Calculated properties

P₂O₅ [C2/m, monoclinic] was studied in r2SCAN+rVV10, where its mean atomic volume equals 12.2 Å3/atom. Experiment gives P2O5 (Pnma) a volume of 11.50 Å³/atom (233 K, diffraction). Zn3ZrO5 [Pc] was studied in r²SCAN, where its mean atomic volume equals 12.5 Å3/atom. TiMgTe [P4/nmm, tetragonal] was studied in r2SCAN+rVV10, where its mean atomic volume equals 22.9 Å3/atom. Within r²SCAN, Cu₄V₃ [I4/mmm, tetragonal] is found to have a mean atomic volume of 12.5 Å3/atom. AlSc₄FeCu₂O₁₀ [P6̄m2, hexagonal] was studied in r2SCAN+U, where its mean atomic volume equals 11.7 Å3/atom. Within r2SCAN+U, MnY₃O₆ [C2/c, monoclinic] is found to have a mean atomic volume of 13.1 Å3/atom. NiCo₃U₄ [R3, rhombohedral] was studied in r²SCAN, where its mean atomic volume equals 15.5 Å3/atom. Zr₂Be₃O₇ [P4̄2₁m, tetragonal] was studied in r²SCAN, where its mean atomic volume equals 9.2 Å3/atom. Within r²SCAN, CaRu2Se5 [Pmn21] is found to have a mean atomic volume of 20.3 Å3/atom. Within r²SCAN, Al₃Mn₄Hf₂C₃ [Cmcm, orthorhombic] is found to have a mean atomic volume of 12.5 Å3/atom. IrBiO₃ [Pc, monoclinic] was studied in r2SCAN+rVV10, where its mean atomic volume equals 13.6 Å3/atom. Within r²SCAN, MoBiCsSe₅ [P1, triclinic] is found to have a mean atomic volume of 34.1 Å3/atom. IrMn₃ [P6₃/mmc, hexagonal] was studied in r²SCAN, where its mean atomic volume equals 14.1 Å3/atom. Within r2SCAN+D4, Te [R3̄m, rhombohedral] is found to have a mean atomic volume of 31.9 Å3/atom. When Te (P3221) is measured, the volume is 33.77 Å³/atom (diffraction). Within r2SCAN+rVV10, ordered Sn₀.₇₅Ge₀.₂₅Te [Cm, monoclinic] is found to have a mean atomic volume of 30.8 Å3/atom. PtZr₂Sb₄ [C2/m, monoclinic] was studied in r2SCAN+rVV10, where its mean atomic volume equals 23.3 Å3/atom. Within r²SCAN, AuGe2BO6 [P-1] is found to have a mean atomic volume of 11.2 Å3/atom. CuBa₂Te₃ [P4̄m2, tetragonal] was studied in r²SCAN, where its mean atomic volume equals 37.0 Å3/atom. TaFe2Rh [P4/mmm] was studied in r²SCAN, where its mean atomic volume equals 13.7 Å3/atom. AlCuLa₂O₆ [R32, rhombohedral] was studied in HSE, where its mean atomic volume equals 11.2 Å3/atom. CoIr₂Sb [I4/mmm, tetragonal] was studied in r²SCAN, where its mean atomic volume equals 14.8 Å3/atom. Within r2SCAN+U, GaFe₃O₄F₄ [P2₁/m, monoclinic] is found to have a mean atomic volume of 10.8 Å3/atom. GaSn2Sb [Pmm2] was studied in r2SCAN+rVV10, where its mean atomic volume equals 31.6 Å3/atom. RuCu₂Te₃ [C2/m, monoclinic] was studied in r2SCAN+rVV10, where its mean atomic volume equals 21.9 Å3/atom. Tl2WO6 [P321] was studied in r2SCAN+rVV10, where its mean atomic volume equals 13.1 Å3/atom. Within r²SCAN, CoSr₅P₄ [Cmmm, orthorhombic] is found to have a mean atomic volume of 30.5 Å3/atom. Within r²SCAN, RhAlO₃ [R3̄, rhombohedral] is found to have a mean atomic volume of 9.6 Å3/atom. Cr₃BC [Cmcm, orthorhombic] was studied in r²SCAN, where its mean atomic volume equals 9.3 Å3/atom. Fe₂O₅P [P4₁22, tetragonal] was studied in r2SCAN+U, where its mean atomic volume equals 11.3 Å3/atom. In the lab, Fe2O5P (I41/amd) shows a volume of 11.08 Å³/atom (293 K, diffraction). VSr₃Sb₃ [Pnma, orthorhombic] was studied in r²SCAN, where its mean atomic volume equals 33.9 Å3/atom. LaSc2NbS6 [Cmcm] was studied in r2SCAN+rVV10, where its mean atomic volume equals 22.7 Å3/atom. NiAgY₂O₅ [P2₁/c, monoclinic] was studied in r2SCAN+U, where its mean atomic volume equals 14.1 Å3/atom.